Computed values

Within GGA-PBEsol, copper indium diselenide in P3m1, trigonal ((0001)-plane biaxial strain: -1%) is found to have a cell volume per atom of 23.8 Å^3/atom. As measured, unstrained CuInSe2 (I-42d) has a volume of 24.24 Å³/atom (diffraction).
Within GGA-PBEsol, Zn5Cd3S8 in P3m1, trigonal (+1% uniaxial deformation along [1-100]) is found to have a cell volume per atom of 21.3 Å^3/atom.
In2Ga2SeTe3 in Fmm2 (-1.5% biaxial strain in the (100) plane) was studied in GGA-PBE, where its cell volume per atom equals 29.4 Å^3/atom.
Within DFT-LDA, zinc blende ZnS is found to have a cell volume per atom of 18.7 Å^3/atom. In experiments on it, the volume is 19.78 Å³/atom (diffraction).
Within MACE-MPA-0 (machine-learned potential), Pb2SnZr3O9 in P-3m1 is found to have a cell volume per atom of 15.0 Å^3/atom.
CoIrRu in P3m1, trigonal (external pressure of 6 GPa) was studied in SevenNet-0 (machine-learned potential), where its cell volume per atom equals 13.0 Å^3/atom.
Within GGA-PBE, niobium phosphide in P6_3/mmc, hexagonal is found to have a cell volume per atom of 16.0 Å^3/atom.
TaMo2N3 in P-3m1 (-0.75% biaxial strain in the (10-10) plane) was studied in GGA-PBEsol, where its cell volume per atom equals 10.0 Å^3/atom.
CuAl2-type NiZr2 was studied in CHGNet 0.3.0 (machine-learned potential), where its cell volume per atom equals 18.6 Å^3/atom. In the lab, it shows a volume of 18.47 Å³/atom (diffraction).
In4B4As3Sb5 in Pmm2, orthorhombic (+1.5% uniaxial deformation along [100]) was studied in r²SCAN, where its cell volume per atom equals 24.0 Å^3/atom.
Within vdW-DF2, Sn3Si3N8 in P-6, hexagonal is found to have a cell volume per atom of 14.3 Å^3/atom.
Within revPBE, wurtzite cadmium selenide is found to have a cell volume per atom of 30.5 Å^3/atom. Experiment gives CdSe (P63mc) a volume of 28.05 Å³/atom (diffraction).
Within EAM (force field), Co2Zr in Fd-3m, cubic ((001)-plane biaxial strain: +1.5%) is found to have a cell volume per atom of 14.1 Å^3/atom. Experimentally, unstrained Co2Zr (Fd-3m) has a volume of 13.89 Å³/atom (diffraction).
Al3In3PAs5 in Cm, monoclinic (-3% uniaxial deformation along [001]) was studied in PET-MAD-S 1.6 (machine-learned potential), where its cell volume per atom equals 24.7 Å^3/atom.
Within MACE-MPA-0 (machine-learned potential), NiMgO2 in Fd-3m, cubic is found to have a cell volume per atom of 9.7 Å^3/atom.
Within PET-OMat-S (machine-learned potential), hexagonal NiMg2 is found to have a cell volume per atom of 17.0 Å^3/atom. Measurements on it find a volume of 17.25 Å³/atom (diffraction).
Within DFT-LDA, Ta3C2Si in P-3m1, trigonal is found to have a cell volume per atom of 12.7 Å^3/atom.
Within GGA-PBEsol, cubic barium titanate is found to have a cell volume per atom of 12.5 Å^3/atom. When BaTiO3 (Pm-3m) is measured, the volume is 13.61 Å³/atom (diffraction).
SnSi2Ge3 in Imm2 (-1% uniaxial strain along [001]) was studied in GFN1-xTB (tight binding), where its cell volume per atom equals 24.4 Å^3/atom.
GaAuMg in P-62m, hexagonal ((11-20)-plane biaxial strain: +2%) was studied in r²SCAN, where its cell volume per atom equals 18.1 Å^3/atom. Experiment gives unstrained GaAuMg (P-62m) a volume of 17.62 Å³/atom (296 K, diffraction).
Within GFN1-xTB (tight binding), GaInN2 in P3m1, trigonal is found to have a cell volume per atom of 15.0 Å^3/atom.
Sn2Cu2CeLa in P-3m1, trigonal ((11-20)-plane biaxial strain: -1.5%) was studied in GGA-PBE, where its cell volume per atom equals 23.9 Å^3/atom.
AlInAsSb in P3m1, trigonal (-3% uniaxial deformation along [11-20]) was studied in MACE-MPA-0 (machine-learned potential), where its cell volume per atom equals 29.0 Å^3/atom.
Within GGA-PBE, epsilon-Ag3Sn in Pmmn (+1.5% uniaxial strain along [100]) is found to have a cell volume per atom of 19.5 Å^3/atom. Experimentally, unstrained Ag3Sn (Pmmn) has a volume of 18.49 Å³/atom (diffraction).